[rVV10] SnPt2SSe5 (space group P3m1): mean density of states in a window of roughly ±0.2 eV centred on EF = 0.121 states/eV per atom, shear modulus (VRH average) = 23.46 GPa, Hill-averaged Young's modulus = 60.31 GPa, single-crystal elastic constant C11 = 137.0 GPa, single-crystal elastic constant C12 = 46.78 GPa, single-crystal elastic constant C13 = 29.44 GPa
[DFT (r2SCAN)] AlOPTe3 (space group #1) (remark: doubtful): direction-averaged hole mass mh (harmonic mean) = 1.165 m_e
[TASK] BiF5Pb (space group #15): calculated band gap = 5.3 eV
[DFT-PBEsol] Ca4O5Pb (space group #87): calculated band gap = 2.4 eV
[HISS] Ba2Cu2HfSe5 (space group #12): calculated band gap = 1.2 eV
[Tersoff (force field)] GeSi3 (space group #115), [100], [001] shear strain component = +4.5%: elastic strain energy = 8.995 meV per atom, shearing stress = 3.094 GPa
[MACE-MPA-0 (machine-learned potential)] SiTiZn2 (space group #123), biaxially strained by -1% in the (001) plane: elastic strain energy = 2.172 meV per atom, average in-plane stress (tensile positive) = -2.460 GPa
[DFT (r2SCAN)] CdHgTe2 (space group #122): single-crystal elastic constant C33 = 51.47 GPa, single-crystal elastic constant C44 = 19.94 GPa, Hill-averaged Poisson ratio = 0.345, longitudinal wave velocity of the polycrystalline aggregate = 2.974 km/s, polycrystalline shear wave velocity = 1.445 km/s, elastic Debye temperature θD = 147.2 K
[DFT-PBEsol] AgPdZr (space group #107): volume per atom = 17 Å3/atom
[r2SCAN0] Cl3Li2Tl (space group #71): calculated minimum direct band gap = 5.960 eV
[DFT (r2SCAN)] Br2CaZn (space group #166), cell parameters taken from CaHgBr2 (remark: without LO-TO splitting): highest Γ-point phonon frequency = 241 1/cm
[DFT-PBEsol] Ca4SeTe3 (space group #65) (remark: without LO-TO splitting): highest Γ-point phonon frequency = 240 1/cm
[DFT (r2SCAN)] As3Ga5InSb3 (space group #156), (0001) biaxial strain, ε∥ = +2.4%, ε⊥ = 0: average nearest-neighbor distance ⟨dNN⟩ = 2.589 angstrom, minimum first-shell distance around In = 2.662 angstrom, longest center-to-vertex distance in the In coordination polyhedron = 2.667 angstrom
[GFN1-xTB (tight binding)] AsGa2InP2 (space group #119), at a pressure of 2 GPa: volume per atom = 23 Å3/atom
[SevenNet-l3i5 (machine-learned potential)] Mo2V2W (space group #166): single-crystal elastic constant C44 = 45.16 GPa, Hill-averaged Poisson ratio = 0.417, longitudinal wave velocity of the polycrystalline aggregate = 5.434 km/s, polycrystalline shear wave velocity = 2.049 km/s, elastic Debye temperature θD = 281.7 K
[MACE-MPA-0 (machine-learned potential)] PbSe2 (space group I4/mcm), at 0.5 GPa (remark: without LO-TO splitting): highest Γ-point phonon frequency = 206 1/cm
[hybrid DFT (HSE06)] Mg3BN3 (space group P63/mmc), -0.75% biaxial strain in the (0001) plane: minimum optical phonon frequency ω_min at the Γ point (imaginary modes negative) = 54.71 1/cm
[DFT-PBEsol] HfN6Nb2Ti3 (space group #149), cell parameters taken from HfNb2Mo3N6: average nearest-neighbor distance ⟨dNN⟩ = 2.175 angstrom, avg. NN distance at the Ti site (6 neighbors) = 2.180 angstrom
[LDA (VWN)] Ni2V (space group #63), cell parameters taken from NbNi2: mean density of states in a window of roughly ±0.4 eV centred on EF = 0.994 states/eV per atom
[PET-OMat-S (machine-learned potential)] Ag3AuSe2 (space group #155): volume per atom = 27 Å3/atom; vs expt.: Ag3AuSe2 (I4132): volume = 20.62 Å³/atom (diffraction)
[MACE-MPA-0 (machine-learned potential)] Pd7Ir (space group Fm-3m): compression modulus = 173 GPa
[hybrid DFT (HSE06)] Cu4GeMg2S8Si (space group #6): calculated band gap = 2.5 eV
[DFT-PBEsol] AlInSb2 (space group #123) (remark: doubtful): average electron speed at the Fermi level = 9.227 10⁵ m/s
[DFT-PBEsol] Cd2O6SrW (space group #12): calculated band gap = 1.9 eV
[DFT-PBEsol] NaRhSSe (space group #160) (remark: without LO-TO splitting): highest Γ-point phonon frequency = 297 1/cm
[Stillinger-Weber (force field)] HgZn2SSe2 (space group P3m1): minimum optical phonon frequency ω_min at the Γ point (imaginary modes negative) = 52.90 1/cm
[SevenNet-0+D3(BJ) (machine-learned potential)] AgBiCl6Cs2 double perovskite: volume per atom = 32 Å3/atom; vs expt.: volume = 31.43 Å³/atom (293 K, diffraction)
[optB88-vdW] CsAuCaTe2 (space group Cmme): volume per atom = 39 Å3/atom
[DFT (r2SCAN)] AlGaO3 (space group #148): enthalpy of formation = -2.7 eV/atom
[DFT (r2SCAN)] Al2CoY (space group #63), uniaxial strain ∥ [100]: +1%: volume per atom = 18 Å3/atom
[SCAN+rVV10] Mg6Al2N (space group Fm-3m), on the lattice of Mg6Ga2N: calculated band gap = 0.0 eV
[LDA (VWN)] AlCaGeH (space group #156): electron band mass = 0.24 m_e